## (001)-oriented orthorhombic ZrGe3 surface (Cmcm), 7.6 Å film
DFT (r2SCAN) results
work function: 4.36 eV

## trigonal In4P2AsSb (P3m1), v_In^{0} defect (next to 3 P and 1 Sb), 32-atom cell
WC results
largest spin moment on one atom: 0.229 μB

## corundum-type Ti2O3
rev-vdW-DF2 results
density of states within about 0.4 eV of the Fermi level: 0.609 states/eV per atom

## Mg4IrPtAl2 (P-6m2), Ag substituting for Pt, 1 in 4
DFT (r2SCAN) results
remark: doubtful
substitution energy: 2.42 eV

## (100)-oriented perovskite InCrO3 surface, 8.0 Å film
hybrid DFT (HSE06) results
remark: not the ground state
largest spin moment on one atom: 2.584 μB

## trigonal InAlBP3 (P3m1), As_P defect (next to 1 B), 1 in 27
hybrid DFT (HSE06) results
remark: doubtful: it includes the strain energy of another functional's geometry
substitution energy: 0.49 eV

## tetragonal Hf4Bi7Sb (I-42m)
DFT (r2SCAN) results
density: 11.94 g/cm³
mean distance to the nearest neighbour: 3.085 Å
lattice constant a: 6.058 Å
lattice constant c: 17.42 Å
mean distance from Sb to its 5 nearest neighbours: 3.046 Å
mean distance from Bi to its 5 nearest neighbours: 3.120 Å

## (010)-oriented monoclinic Tl2HfSe3 surface (P21/m), 4.0 Å film
DFT (r2SCAN) results
theoretical band gap: 2.28 eV

## orthorhombic Sr5Pd2Ag (Fmmm)
MGGAC results
density of states within about 0.4 eV of the Fermi level: 0.594 states/eV per atom

## hexagonal Sc2CS (P63/mmc), Sb_S defect, 1 in 8
DFT (LDA) results
density of states within about 0.4 eV of the Fermi level: 0.157 states/eV per atom

## orthorhombic BaZrO3 (Imma), Sc_Zr defect, 1 in 8
DFT (LDA) results
remark: doubtful
net spin moment of the cell: 0.280 μB
largest spin moment on one atom: 0.026 μB

## orthorhombic CaNi2P4 (Fddd)
optPBE-vdW results
remark: doubtful: it includes the strain energy of another functional's geometry
energy of formation: -0.60 eV/atom

## hexagonal AgCuGa (P-6m2), In_Ga defect, 1 in 12
HISS results
remark: doubtful
density of states within about 0.4 eV of the Fermi level: 0.233 states/eV per atom

## orthorhombic GaBN2 (Amm2)
vdW-DF3-opt2 results
energy of formation: -0.61 eV/atom

## (001)-oriented monoclinic Rb2Te5 surface (C2/m), 10.2 Å film
hybrid DFT (HSE06) results
mean distance to the nearest neighbour: 3.059 Å
distance between the film's outermost nuclei: 8.270 Å
shortest distance between two atoms: 2.787 Å

## stannite Cu2ZnGeSe4 (I-42m), Fe_Zn defect, 1 in 4
DFT (r2SCAN) results
lattice constant a: 5.589 Å
lattice constant c: 11.14 Å
mean distance from the doped site to its 4 nearest neighbours: 2.438 Å
change in volume per atom: -0.214 %

## Ta2WMo2S10 (Cm)
r²SCAN+D3(BJ) results
volume: 18.3 Å³/atom

## tetragonal LaYPd2 (P4/mmm), Ag_Pd defect, 1 in 16
PET-OMat-S (machine-learned potential) results
substitution energy: 1.12 eV

## orthorhombic TaMoCo4Pt2 (Amm2), Mo_Ta^{0} defect, 32-atom cell
DFT (r2SCAN) results
density of states within about 0.4 eV of the Fermi level: 0.589 states/eV per atom
spin polarisation near the Fermi level: 13.80 %
net spin moment of the cell: 15.87 μB
largest spin moment on one atom: 1.310 μB

## Ga2AlN2P (Imm2), (100) surface, 8.5 Å film
PET-MAD-S 1.6 (machine-learned potential) results
surface energy: 1.07 J/m2

## monoclinic ZrSnS2Se2 (Cm), atomically thin sheet, 1 layer
rev-vdW-DF2 results
energy of formation: -0.84 eV/atom

## Mn7FePd6Ni2 (C2)
DFT (PBEsol) results
remark: not the ground state
mean distance from Mn to its 12 nearest neighbours: 2.696 Å
mean distance from Fe to its 12 nearest neighbours: 2.685 Å

## monoclinic La2YLuO6 (P21/c)
hybrid DFT (HSE06) results
theoretical widest gap near the Fermi level: 6.369 eV
theoretical gap between filled and empty levels: 6.369 eV

## rhombohedral Sn2AsTe (R-3m)
DFT (r2SCAN) results
density of states within about 0.2 eV of the Fermi level: 0.541 states/eV per atom
mean Fermi velocity: 7.163 10⁵ m/s

## orthorhombic ZrPtNi2Pd2 (Imm2)
DFT (PBEsol) results
transverse speed of sound in a polycrystal: 2.713 km/s
elastic Debye temperature: 373.6 K

## (100)-oriented tetragonal Sc2Pd2Sn surface (P4/mbm), 7.5 Å film
rev-vdW-DF2 results
remark: doubtful: it includes the strain energy of another functional's geometry
surface energy: 1.54 J/m2

## orthorhombic LaLuO3 (Pnma)
DD-RSH-CAM results
theoretical widest gap near the Fermi level: 7.697 eV
theoretical gap between filled and empty levels: 7.697 eV
observed: optical gap 5.6 eV (at an unstated temperature, on a single crystal)

## cubic Ca2Sn (Fm-3m), P substituting for Sn, 1 in 8
hybrid DFT (HSE06) results
remark: doubtful: the k-mesh, or the interpolation on it, may be too coarse
theoretical widest gap near the Fermi level: 0.806 eV
net spin moment of the cell: 0.250 μB
largest spin moment on one atom: 0.009 μB
observed: undoped Ca2Sn (PbCl2 type, Pnma): band gap 0.9 eV

## hexagonal Ru5Rh (P-6m2)
DFT (PBEsol) results
density of states within about 0.2 eV of the Fermi level: 0.873 states/eV per atom

## SrNi2ZnF8 (Cmmm), S substituting for F (next to 2 Ni and 1 Zn), 1 in 32
hybrid DFT (HSE06) results
net spin moment of the cell: 17 μB
largest spin moment on one atom: 1.807 μB

## rhombohedral Hf2ZrTiN4 (R-3m)
hybrid DFT (HSE06) results
density of states within about 0.2 eV of the Fermi level: 0.269 states/eV per atom

## In3AlP2As2 (Amm2), Ga substituting for In (site 2 of 2), 1 in 12
vdW-DF3-opt2 results
remark: doubtful: it includes the strain energy of another functional's geometry
substitution energy: -0.35 eV